First-principles data

When Tl4HgSeS2 in C2/m is calculated with r²SCAN+rVV10, the calculated energy band gap is 0.00 eV.

When monoclinic LiVO3 in C2/c is calculated with HSE06, the calculated energy band gap is 4.65 eV. When it is measured, the band gap is 3.1 eV (powder, 295 K, diffuse reflectance).

When orthorhombic LiNbN2 in Fdd2 is calculated with HSE06, the calculated energy band gap is 1.15 eV.

When monoclinic KNH2 in P2_1/m is calculated with HSE06, the calculated energy band gap is 3.58 eV.

When Ho4Sc2O9 in C2/m is calculated with HSE06 (remark: 4f levels left out), the calculated energy band gap is 5.40 eV.

When orthorhombic TlPbBiF6 in Imm2 is calculated with G0W0 with spin-orbit coupling, the calculated energy band gap is 5.81 eV.

When tetragonal RbNaTl2Te4 in I422 is calculated with HSE06, the calculated energy band gap is 0.54 eV.

We ran GW (G₀W₀@r²SCAN) on spinel Y2CdS4 in Fd-3m and found that its calculated energy band gap is 2.70 eV.